- Tl3AsS3 [R3m], +1% biaxial strain in the (11-20) plane: DFT-PBEsol direction-averaged hole mass mh (harmonic mean) 0.381 m0, E(ε) − E(0) 0.539 meV/atom, mean biaxial stress (tension positive) 0.369 GPa
- tetragonal RuRhCo2 [P4/mmm]: DFT-r2SCAN magnetic moment 1.28 μ_B/atom
- monoclinic Sb2SeTe2 [Cm]: DFT (LDA) (remark: doubtful: it includes the strain energy of another functional's geometry) E_f -0.09 eV/atom
- Li3TaNb2O9 [Cm]: DFT-PBEsol (remark: doubtful) electron band mass 1.06 m0
- ThRh3 [Pm-3m]: DFT-r2SCAN volume per atom 17.3 Å3/atom [experiment: volume 17.82 Å³/atom (diffraction)]
- monoclinic InLiO [C2/m]: DFT-r2SCAN volume per atom 16.4 Å3/atom
- monoclinic InGaAl4N6 [Cm]: PET-MAD-S 1.6 (machine-learned potential) volume per atom 11.4 Å3/atom
- spinel ZnSc2O4, under biaxial strain of +2% in the (001) plane: r2SCAN+D3(BJ) volume per atom 12.0 Å3/atom